Calculations on BaTaNbO6 (space group Cm, No. 8) with MACE-MPA-0 (machine-learned potential) yield a volume of 16 Å³ per atom.
Calculations on Pb2SSe (space group R-3m) with GGA-PBEsol yield a volume of 27 Å³ per atom.
When unstrained ScCuO2 (R-3m) is measured, the volume is 12.75 Å³/atom (diffraction). Calculations on delafossite ScCuO2 (space group R-3m, No. 166) (uniaxial strain ∥ [0001]: -2.4%) with vdW-DF-cx yield a volume of 13 Å³ per atom.
As measured, unstrained TaC (Fm-3m) has a volume of 11.04 Å³/atom (diffraction). With PET-OMat-S (machine-learned potential), we obtain for rock-salt TaC (space group Fm-3m) (-1.5% biaxial strain in the (110) plane) a volume of 11 Å³ per atom.
Calculations on MoVCu2Ge4 (space group P4mm, No. 99) with r²SCAN yield a volume of 14 Å³ per atom.
With HSE, we obtain for PdAl (space group R-3m) a volume of 14 Å³ per atom.
With PET-OMat-S (machine-learned potential), we obtain for NiAg5 (space group Cmmm, No. 65) a volume of 17 Å³ per atom.
Calculations on ordered Zn0.75Cd0.25 (space group R-3m, No. 166) with r²SCAN yield a volume of 16 Å³ per atom.
Measurements on ScVO4 (I41/amd) find a volume of 11.72 Å³/atom (diffraction). Calculations on zircon scandium orthovanadate with r²SCAN yield a volume of 12 Å³ per atom.
Experiment gives CdSe (P63mc) a volume of 28.05 Å³/atom (diffraction). Calculations on cadmium(II) selenide (CdSe) (space group Cmc21, No. 36) with Stillinger-Weber (force field) yield a volume of 28 Å³ per atom.
Calculations on ordered Ge0.2Si0.8 (space group I-4m2, No. 119) (at 1.5 gigapascals) with SCAN yield a volume of 20 Å³ per atom.
With r2SCAN+SOC, we obtain for TlGa2AlAs4 (space group I-42m, No. 121) a volume of 24 Å³ per atom.
Experimentally, unstrained BaZnO2 (P3121) has a volume of 16.84 Å³/atom (diffraction). With r2SCAN+rVV10, we obtain for barium zinc oxide (BaZnO2) (space group P3121, No. 152) (uniaxial strain ∥ [1-100]: -3%) a volume of 16 Å³ per atom.
With PET-OMat-S (machine-learned potential), we obtain for IrNiSn4 (space group R-3m, No. 166) a volume of 21 Å³ per atom.
Measurements on Nb3Sn (Pm-3n) find a volume of 18.64 Å³/atom (diffraction). Calculations on A15 niobium stannide with LAK yield a volume of 20 Å³ per atom.
In experiments on unstrained AgAlS2 (P3m1), the volume is 18.14 Å³/atom (diffraction). Calculations on AgAlS2 (space group P3m1) (+0.5% biaxial strain in the (10-10) plane) with GGA-PBEsol yield a volume of 18 Å³ per atom.